{"compound": "ordered In₀.₅Al₀.₅N", "space_group": "R-3m", "system": "under biaxial strain of +0.5% in the (0001) plane", "method": "CHGNet 0.3.0+D3(BJ) (machine-learned potential)", "energy relative to the unstrained cell [meV/atom]": 0.468, "mean in-plane stress, positive in tension [GPa]": 1.625}
{"compound": "InGa₃P₃Sb", "space_group": "Pmm2", "system": "under uniaxial strain of +2.4% in the [100] direction, other dimensions fixed", "method": "PET-OMat-S (machine-learned potential)", "energy relative to the unstrained cell [meV/atom]": 3.724, "uniaxial stress, positive in tension [GPa]": 2.028}
{"compound": "NiO (nickel monoxide)", "space_group": "R-3m", "system": "under biaxial strain of +1.5% in the (0001) plane", "lab value": "unstrained NiO (Fm-3m): volume = 9.11 Å³/atom (diffraction)", "method": "PET-OMat-S (machine-learned potential)", "volume [Å³ per atom]": 10}
{"compound": "InGaAl₂AsSb₃", "space_group": "Pm", "system": "uniaxial [010] strain of -1%", "method": "r2SCAN+rVV10", "calculated smallest direct gap [eV]": 0.372}
{"compound": "YAgMnO₄", "space_group": "Pbcm", "method": "PBE+U", "magnetic moment [μB per atom]": 0.4}
{"compound": "4H-silicon carbide", "system": "uniaxial [1-100] strain of +1.6%", "lab value": "unstrained SiC (cubic, F-43m): smallest direct gap = 6.0 eV (300 K)", "method": "DFT-PBEsol", "calculated smallest direct gap [eV]": 3.171}
{"compound": "titania(B)", "system": "under uniaxial strain of -3% in the [010] direction, other dimensions fixed", "method": "DFT-PBEsol", "energy relative to the unstrained cell [meV/atom]": 12.38, "uniaxial stress, positive in tension [GPa]": -10.69}
{"compound": "Na₂AuNbO₄", "space_group": "P-6m2", "method": "DFT-PBEsol", "volume [Å³ per atom]": 15}